DFT results

compound, symmetry, method, remark, E_f [eV/atom], observed
Sn3Pb3C4Ge2, "P3m1, no. 156", r2SCAN+rVV10, doubtful: it includes the strain energy of another functional's geometry, 0.94, -
vacancy-ordered double perovskite Rb2SnCl6, -, PBEsol+D3(BJ), -, -1.70, "formation enthalpy -1529 kJ/mol (powder, 298 K, solution calorimetry)"